Computed values

W3S4Te2 [Cm], two-dimensional crystal, 1 layer by HSE06+D3(BJ) → computed lowest direct bandgap 2.096 eV
CsH [P6_3/mmc], (10-10) facet, 11.2 Å film by PBEsol → computed lowest direct bandgap 1.556 eV; vs measured: CsH (Fm-3m): band gap 4.4 eV (at zero pressure)
MgBeSn2As4 [I-4], (100) surface, 14.4 Å film by HISS → computed lowest direct bandgap 1.704 eV
B2PSb [R3m], (11-20) surface, 10.4 Å film by HSE06 → computed lowest direct bandgap 1.361 eV
CdZn2S2Te [P3m1] by PBEsol+D3(BJ) → computed lowest direct bandgap 0.181 eV
Sn3S4Se2 [C2/m], two-dimensional crystal, 2 layers by LDA → computed lowest direct bandgap 0.786 eV
SnGeSe3 [P2_1/c], two-dimensional crystal, 2 layers by rVV10 → computed lowest direct bandgap 0.802 eV
ordered Cd0.5Hg0.5O [R-3m] by LDA → computed lowest direct bandgap 0.316 eV
Ca4PbTe5 [I4/mmm] by LDA → computed lowest direct bandgap 1.311 eV
ordered In0.2Al0.8P0.2Sb0.8 [I-4], (100) facet, 9.6 Å film by r2SCAN → computed lowest direct bandgap 0.734 eV
SnHgSe2 [R3m] by rVV10 → computed lowest direct bandgap 0.481 eV
GaSiO3 [P-31m], (10-11) facet, 10.1 Å film by HSE06 → computed lowest direct bandgap 4.765 eV
RbLi2BiCl6 [R-3], (11-20) surface, 13.1 Å film by HSE06 (remark: doubtful: the cells may differ in a second way, such as a distortion that only some of them made, so their differences needn't come from the stated change) → computed lowest direct bandgap 4.417 eV
RbSbTe2 [R3m], (11-20) facet, 4.4 Å film by HISS → computed lowest direct bandgap 2.475 eV
CdGaSbSe [R3m], (11-20) facet, 10.8 Å film by HISS+SOC → computed lowest direct bandgap 1.855 eV
NaBH4 [P42/nmc], (001) surface, 11.6 Å film by BEEF-vdW → computed lowest direct bandgap 5.678 eV
K2PdF3Br [Amm2], (010) facet, 19.8 Å film by HSE06 → computed lowest direct bandgap 2.566 eV
AlB2N3 [P63/mcm], sheet, 3 layers by r2SCAN → computed lowest direct bandgap 3.894 eV
Rb2PdSSe [Imm2], (100) surface, 7.4 Å film by HSE06 → computed lowest direct bandgap 1.367 eV
K2HgTe2 [C2/m], (001) facet, 8.4 Å film by HSE06 → computed lowest direct bandgap 2.643 eV
ordered In0.2Al0.8N [I-4], (100) facet, 14.2 Å film by HISS → computed lowest direct bandgap 2.811 eV; vs measured: In0.2Al0.8N (alloy, P63mc): band gap 4.44 eV (film, in the basal plane, 300 K, spectroscopic ellipsometry)
ordered In0.5Ga0.5Sb [Pmc2_1], (110) facet, 11.6 Å film by HSE06 → computed lowest direct bandgap 1.196 eV; vs measured: bulk In0.5Ga0.5Sb (alloy, F-43m): band gap 0.43 eV
ordered W0.5Mo0.5S0.5Se1.5 [Pmc2_1], two-dimensional crystal, 2 layers by HSE12+SOC → computed lowest direct bandgap 1.776 eV
K2Pt [Fm-3m], (111) facet, 8.6 Å film by r2SCAN → computed lowest direct bandgap 1.526 eV
Cs2PdTe2 [Immm], (010) facet, 8.2 Å film by HSE06 → computed lowest direct bandgap 1.922 eV
CaAg2TeSe4 [Imma], (110) facet, 8.5 Å film by HSE06 → computed lowest direct bandgap 0.757 eV
BeSiSb2 [I-42d], (110) facet, 8.2 Å film by HSE06 → computed lowest direct bandgap 1.185 eV
TiSn2S2Se4 [C2/m], sheet, 1 layer by HISS → computed lowest direct bandgap 1.539 eV
Ga4NPAs2 [I-42m], (100) facet, 13.3 Å film by HISS → computed lowest direct bandgap 0.855 eV
InSbSeTe2 [R-3m], sheet, 2 layers by GW (G0W0 from r²SCAN) → computed lowest direct bandgap 1.208 eV
Sr2CaBN3 [P4/mmm], (110) facet, 5.2 Å film by HSE06 → computed lowest direct bandgap 1.827 eV
BaCaPb [P4/nmm], (100) facet, 10.5 Å film by N12-SX → computed lowest direct bandgap 0.394 eV